Cs2MnS2 [#72], under uniaxial strain of -2% in the [001] direction / GGA-PBE / cell length a: 7.531 Å / unit-cell edge length b: 14.01 Å / length of lattice vector c: 6.395 Å / ρ: 3.788 g cm⁻³ / mean distance to the closest neighbouring atom: 2.869 Å / min. S–1NN distance: 2.445 Å; vs experiment: Cs2MnS2 (Ibam): a = 7.589, b = 13.781, c = 6.414 Å (diffraction, on the paper's own axes)
TaNb3As2Bi2 [#25] / GGA-PBEsol (remark: without LO-TO splitting) / highest phonon wavenumber at q = 0 (without LO–TO splitting): 249 1/cm
TiReS3Te [#156] / GGA-PBE (remark: doubtful: it includes the strain energy of another functional's geometry) / ΔH_f: -0.54 eV atom⁻¹
RuIr3O8 [#148], +3% biaxial strain parallel to (11-20) / MACE-MPA-0 (machine-learned potential) / strain energy: 24.12 meV per atom / mean biaxial stress (tension positive): 12.19 GPa
BaCaHf2O6 [P4/mmm] / GGA-PBE / cell length a: 4.151 Å / length of lattice vector c: 8.300 Å / ρ: 7.320 g cm⁻³ / mean distance to the closest neighbouring atom: 2.231 Å
Ti3C2Ge [P63/mmc], -2% uniaxial strain along [1-100] / GGA-PBEsol / cell length a: 3.024 Å / length of lattice vector c: 17.80 Å / ρ: 5.592 g cm⁻³ / mean distance to the closest neighbouring atom: 2.183 Å / min. Ti–1NN distance: 2.056 Å / maximum distance from Ti to its first-shell neighbors: 2.177 Å; vs experiment: unstrained Ti3C2Ge (P63/mmc): a = 3.09, c = 17.764 Å (powder X-ray diffraction), density 5.55 g/cm³
ScTaO4 [#115] / GGA-PBE / directionally averaged hole effective mass (harmonic mean): 1.363 mₑ
TaW2 [#69] / GGA-PBE / average volume per atom: 16.7 Å3/atom